formula & space group & experimental value & method & remark & calculated band gap [eV] \\
\hline
tetragonal ZnPt$_{2}$S$_{3}$ & No. 119 & - & hybrid DFT (HSE06) & - & 2.22 \\
ZnGeTe2 & I-42d & - & r2SCANh & - & 1.01 \\
PbNd3Hf3SbO14 & P3121 & - & hybrid DFT (HSE06) & 4f levels left out & 4.64 \\
AgTiS2 & P63/mmc & - & DFT-PBEsol & - & 0.00 \\
cubic MgS & No. 216 & - & DD-r2SCANH & - & 5.69 \\
triclinic TlPbLaSi$_{3}$O$_{9}$ & No. 2 & - & hybrid DFT (HSE06) & - & 4.40 \\
Cs2PdC2 & P-3m1 & - & hybrid DFT (HSE06) & - & 2.59 \\
hexagonal Ba$_{2}$Sn & No. 194 & - & hybrid DFT (HSE06) & - & 0.00 \\
tetragonal LiCuBeSiS$_{4}$ & No. 82 & - & hybrid DFT (HSE06) & - & 3.52 \\
hexagonal WMoSe$_{2}$S$_{2}$ & No. 187 & WMoSe2S2 (alloy, P63/mmc): optical gap = 1.74 eV (nanostructure, UV-Vis absorbance) & hybrid DFT (HSE06) & - & 1.25 \\
alpha-V2O5 & Pmmn & band gap = 2.23 eV & DD-RSH-CAM & - & 4.61 \\
monoclinic LaTaO$_{4}$ & No. 15 & - & hybrid DFT (HSE06) & - & 5.70 \\
orthorhombic Cs$_{3}$Ga$_{2}$(AsO$_{4}$)$_{3}$ & No. 36 & - & DFT (r2SCAN) & - & 3.63 \\
chalcopyrite LiInTe$_{2}$ & No. 122 & band gap = 1.46 eV (chalcopyrite) & GW (G₀W₀@r2SCAN) & - & 2.74 \\
triclinic Dy$_{4}$MgScAlZrO$_{12}$ & No. 2 & - & r2SCAN+rVV10 & 4f levels left out & 5.01 \\
monoclinic LiAlW$_{2}$Si$_{3}$N$_{8}$ & No. 8 & - & DFT (r2SCAN) & - & 1.74 \\
hexagonal Ba$_{3}$WC$_{3}$ & No. 173 & - & DFT (r2SCAN) & - & 0.00 \\
α-MoSi2 & I4/mmm & - & DFT (r2SCAN) & - & 0.00 \\
Ge3SiO8 & Cmmm & - & G0W0 with spin-orbit coupling & - & 5.38 \\
trigonal MgSb$_{3}$Te$_{2}$ & No. 164 & - & r2SCAN+rVV10 & - & 0.00 \\
K2Ti2O5 & C2/m & - & DD-r2SCANH & - & 6.62 \\
monoclinic K$_{2}$SiS$_{4}$ & No. 5 & - & DFT (r2SCAN) & - & 3.14 \\
CuAu-ordered GaAlN2 & P-4m2 & - & hybrid DFT (HSE06) & - & 4.17 \\
Ga6As4O15 & P-1 & - & hybrid DFT (HSE06) & - & 4.90 \\